At the r²SCAN+rVV10 level, the (100) facet of LiO₃ (Imm2, orthorhombic) (t_film = 4.1 Å) shows a calculated energy gap of 0.00 eV.

According to DFT-HSE06, the (010) facet of PbSn₂Te₃ (Immm, orthorhombic) (t_film = 12.7 Å) has a surface energy γ of 0.13 J m⁻².

According to DFT-r2SCAN, CaPbCu2As2F2 (Imma) has an average volume per atom of 17.5 A^3/atom.

According to DFT-HSE06, MnFe₃Si₄ (R3, rhombohedral) has an electronic density of states near the Fermi level (within about 0.4 eV) of 0.186 states/eV per atom, a spin polarization near the Fermi level of 28.48 % and a largest local magnetic moment (spin contribution) of 3.268 μB.

As measured, undoped TaNO (P21/c) has a band gap of 2.37 eV (powder, optical). According to SOGGA, a Lu substitutional on Ta in baddeleyite-type TaNO (12.5% Lu doping) has a calculated largest energy gap near the Fermi level of 1.835 eV and a calculated HOMO-LUMO gap of 0.000 eV.

At the MS0 level, Ca2PdAu (P21/m) shows a calculated energy gap of 0.00 eV.

According to PET-OMat-S (machine-learned potential), W4Ir4MnCo7 (Cm) (close pair) has a defect–defect interaction energy (negative if attractive) of 0.054 eV.

At the PET-OMAD-S (machine-learned potential) level, Ti₄MoIr₃ (I4/mmm, tetragonal) shows an average volume per atom of 14.6 A^3/atom.